{"formula": "hexagonal La2O3", "sg": "P-3m1", "case": "+4.5% shear strain between [1-100] and [11-20]", "xc": "PBEsol", "remark": "without LO-TO splitting", "highest phonon wavenumber at q = 0 (without LO–TO splitting) [cm⁻¹]": 440, "experiment": "unstrained La2O3 (P-3m1): highest zone-centre phonon = 408 cm⁻¹ (single crystal, Raman spectroscopy)"}
{"formula": "PbZn2Ge2", "sg": "I4/mmm, no. 139", "xc": "r2SCAN", "mean atomic volume [Å^3/atom]": 20}
{"formula": "B3 MgSe", "xc": "PBE", "ΔHf [eV/atom]": -1.3, "experiment": "MgSe (phase not stated): formation enthalpy = -272.9 kJ/mol"}
{"formula": "Ti2MnSn", "sg": "Fm-3m, no. 225", "xc": "TPSS", "remark": "doubtful", "density of states within about 0.2 eV of the Fermi energy [states/eV per atom]": 1.262, "mean Fermi speed [10⁵ m/s]": 1.723}
{"formula": "Cd2CuGeO4", "sg": "Cm", "xc": "SevenNet-0 (machine-learned potential)", "remark": "without LO-TO splitting", "highest phonon wavenumber at q = 0 (without LO–TO splitting) [cm⁻¹]": 629}
{"formula": "LuCo3B2", "sg": "P6/mmm, no. 191", "xc": "LDA", "density of states within about 0.2 eV of the Fermi energy [states/eV per atom]": 0.570}
{"formula": "trigonal Te", "case": "P = 6 GPa", "xc": "vdW-DF-C09", "mean atomic volume [Å^3/atom]": 29, "experiment": "Te (P3121) at ambient pressure: volume = 33.99 Å³/atom (diffraction)"}
{"formula": "ordered Al0.75In0.25", "sg": "Pm-3m, no. 221", "case": "(111) biaxial strain, ε∥ = +1.5%, ε⊥ = 0", "xc": "PBE", "remark": "without LO-TO splitting", "highest phonon wavenumber at q = 0 (without LO–TO splitting) [cm⁻¹]": 222}
{"formula": "Pt7FeNi8", "sg": "Fmmm, no. 69", "xc": "PBEsol", "density of states within about 0.4 eV of the Fermi energy [states/eV per atom]": 1.339, "degree of spin polarisation around EF [%]": -40.18, "largest local magnetic moment (spin contribution) [μB]": 3.070}
{"formula": "Pt2Si", "sg": "Fm-3m, no. 225", "xc": "r2SCAN", "density of states within about 0.2 eV of the Fermi energy [states/eV per atom]": 0.536, "mean Fermi speed [10⁵ m/s]": 5.331}
{"formula": "double perovskite Sr2CuWO6", "xc": "SevenNet-0 (machine-learned potential)", "mean atomic volume [Å^3/atom]": 13, "experiment": "volume = 12.32 Å³/atom (diffraction)"}
{"formula": "Mg2Mn2As", "sg": "Fmm2, no. 42", "xc": "PBE", "magnetization M [Bohr magnetons per atom]": 1.1}